Computed values

r2SCAN gives Pd₂RuTa [P4/mmm] an average volume per atom of 14.9 A^3/atom. r2SCAN+rVV10 predicts that C18H15Br2NO2 [Pc] has an average volume per atom of 10.8 A^3/atom. r2SCAN predicts that ZnNa₄O₃ [Cc] has an average volume per atom of 14.7 A^3/atom. r2SCAN+U gives CrRb₂F₅ [Pnma] an average volume per atom of 16.1 A^3/atom. In the lab, it shows a volume of 16.11 Å³/atom (diffraction). r2SCAN predicts that Dy5Co2B6 [R-3m] has an average volume per atom of 14.9 A^3/atom. r2SCAN+U+rVV10 gives Cs2CuVCl6 [P-3m1] an average volume per atom of 26.0 A^3/atom. r2SCAN+rVV10 predicts that HfBeCs₂S₄ [Fddd] has an average volume per atom of 30.6 A^3/atom. r2SCAN predicts that ZnZr₂Sc [Immm] has an average volume per atom of 21.3 A^3/atom. r2SCAN predicts that Al₈Pd₆Mg [R3̄] has an average volume per atom of 16.1 A^3/atom. r2SCAN predicts that Y2MgPd4Ga3 [P-4m2] has an average volume per atom of 18.6 A^3/atom. r2SCAN+rVV10 gives ZnEuBaS₃ [Cmcm] an average volume per atom of 25.2 A^3/atom. r2SCAN predicts that ZnPtTi [P6̄2m] has an average volume per atom of 15.0 A^3/atom.